Computed values

Pt$_{4}$PrB in P6/mmm, No. 191 by r2SCAN meta-GGA (remark: 4f levels left out) -> calculated band gap 0.00 eV
V$_{7}$NbAg$_{7}$GdO$_{8}$F$_{32}$ in P1, No. 1 by r²SCANh -> calculated band gap 1.24 eV
Mg$_{15}$PbTe$_{16}$ in P$\bar{4}$m2, No. 115 by G0W0 with spin-orbit coupling -> calculated band gap 2.29 eV
ordered CdTe$_{0.75}$Se$_{0.25}$ in Pmm2, No. 25 by HSE06 hybrid DFT -> calculated band gap 1.39 eV
BaSr8Mo3O18 in P1 by HSE06 hybrid DFT -> calculated band gap 3.65 eV
AsO$_{2}$F in Cc, No. 9 by HSE06 hybrid DFT -> calculated band gap 3.40 eV
B2SO6 in Ibam by r²SCAN+rVV10 -> calculated band gap 7.40 eV
SrGe$_{2}$B$_{2}$O$_{8}$ in Pnma, No. 62 by r2SCAN meta-GGA -> calculated band gap 4.69 eV
LaYCu2O2Se2 in Pmma by HSE06 hybrid DFT -> calculated band gap 2.36 eV
MgBr$_{4}$Cl$_{5}$ in P1, No. 1 by r²SCAN+rVV10 -> calculated band gap 1.46 eV
SnBi$_{2}$O$_{4}$ in I4/mmm, No. 139 by HSE06 hybrid DFT -> calculated band gap 0.00 eV
Al$_{16}$Ga$_{15}$Si$_{2}$As$_{31}$ in R3m, No. 160 by HSEsol -> calculated band gap 0.41 eV
Sr$_{3}$K$_{2}$O$_{4}$ in R$\bar{3}$m, No. 166 by HSE06 hybrid DFT -> calculated band gap 2.91 eV
Bi$_{23}$GdTeSe$_{29}$S$_{6}$ in Cm, No. 8 by HSE06 hybrid DFT -> calculated band gap 0.67 eV
V$_{5}$La$_{4}$Pb$_{6}$Sr$_{2}$S$_{22}$ in P$\bar{1}$, No. 2 by HSE06 hybrid DFT -> calculated band gap 1.34 eV
Pb2Ti4O9F2 in C2/m by HSE06 hybrid DFT -> calculated band gap 3.74 eV [experimental value: band gap = 3.0 eV (powder, UV-visible diffuse reflectance)]
MgSeO$_{3}$·2H$_{2}$O in P2$_{1}$/c, No. 14 by HSE06 hybrid DFT -> calculated band gap 6.37 eV
TiZr$_{2}$GeO$_{8}$ in I$\bar{4}$2m, No. 121 by r2SCAN meta-GGA -> calculated band gap 2.62 eV
cesium aluminum tungstate in R$\bar{3}$m, No. 166 by DD-r²SCANH with spin-orbit coupling -> calculated band gap 8.24 eV
TiAlGdO$_{5}$ in P$\bar{1}$, No. 2 by r²SCAN+U -> calculated band gap 3.54 eV
ZrTh$_{7}$N$_{8}$H$_{8}$ in F$\bar{4}$3m, No. 216 by r2SCAN meta-GGA -> calculated band gap 2.26 eV
antimony trioxide in Pccn, No. 56 by DD-RSH-CAM with spin-orbit coupling -> calculated band gap 3.87 eV [experimental value: optical gap = 3.3 eV (orthorhombic)]
CuRe2O8 in P-1 by r²SCAN+U+rVV10 -> calculated band gap 2.31 eV
Cu$_{3}$Si$_{2}$AsSe$_{4}$ in Cm, No. 8 by HSE06 hybrid DFT -> calculated band gap 0.42 eV